We ran r²SCAN+D3(BJ)-ATM on S_{I} in ZnSr2O2I2 (C2/m) (1 of 12 replaced) and found that its theoretical widest gap near the Fermi level is 3.376 eV and its theoretical gap between filled and empty levels is 0.438 eV.
When the (110) surface plane of Zn5Hf4Mg (P4/mmm) (slab thickness = 6.9 Å) is calculated with r²SCAN, the density of states within about 0.2 eV of the Fermi level is 0.736 states/eV per atom.
We ran HSE on Cu_{Pd} (q = 0) in Cu2PdLa5 (Fmmm) (32-atom supercell, elemental reference states) (remark: doubtful: it includes the strain energy of another functional's geometry) and found that its formation energy is 1.6 eV.
When Cd2Ge2P3As (C2) is calculated with M11-L, the hole mass (harmonic mean over directions) is 0.156 m_e.
When Zn3MgSTe3 (Amm2) is calculated with HSE, the volume is 28 Å³ per atom.
When GaFe4Hf5 (P4/mmm) is calculated with PET-OMat-S (machine-learned potential), the shear modulus (Hill average) is 60.00 GPa, the Young's modulus (Hill average) is 158.3 GPa, the elastic constant C11 is 242.6 GPa, the elastic constant C12 is 83.66 GPa, the elastic constant C13 is 113.4 GPa and the elastic constant C33 is 208.1 GPa.
We ran r²SCAN+rVV10 on an atomically thin sheet of NbO2I (Pnma) (1 monolayer) and found that its formation energy is -2.3 eV per atom.
We ran LDA on AlPtU (P-62m) and found that its density of states within about 0.4 eV of the Fermi level is 1.959 states/eV per atom, its spin polarisation near the Fermi level is 58.18 % and its largest spin moment on one atom is 1.712 μB. In the lab, it shows an ordered moment of 1.18 μB (for U, 2 K, polarised neutron diffraction in 9.6 T).
When S_{Mn} (q = 0) in Mn2LaBaS5 (P4/mmm) (36-atom supercell, elemental reference states) is calculated with PET-OMat-S (machine-learned potential) (remark: not the ground state), the formation energy is 1.1 eV.
When the (10-10) surface of Sr2Mg6Zn3 (P-62m) (22.1 Å film) is calculated with r²SCAN+D3(BJ)-ATM, the work function is 3.2 eV.
We ran HISS on the (110) surface plane of GaV2Ti2S8 (Imm2) (slab thickness = 4.8 Å) and found that its largest spin moment on one atom is 2.114 μB.
When Ni12CoFe3 (Amm2) is calculated with HISS (remark: doubtful: the run may have ended in a false, metastable or unconverged electronic or spin state), the magnetic moment is 1.3 μB per atom.
When AlScAs2S8 (P-4) is calculated with HSE, the electron effective mass is 0.72 electron masses.
We ran GGA-PBEsol on the (100) surface plane of ZnSr2Sb2 (Cmc21) (slab thickness = 4.6 Å) and found that its ionization energy is 2.9 eV.
We ran HSE on the (11-20) surface plane of Ga2AgAu2Sc (P-3m1) (slab thickness = 4.4 Å) and found that its work function is 4.3 eV.
When the (010) surface plane of Rb2Se5 (C2/m) (slab thickness = 12.7 Å) is calculated with WC, the theoretical band gap is 0.6 eV.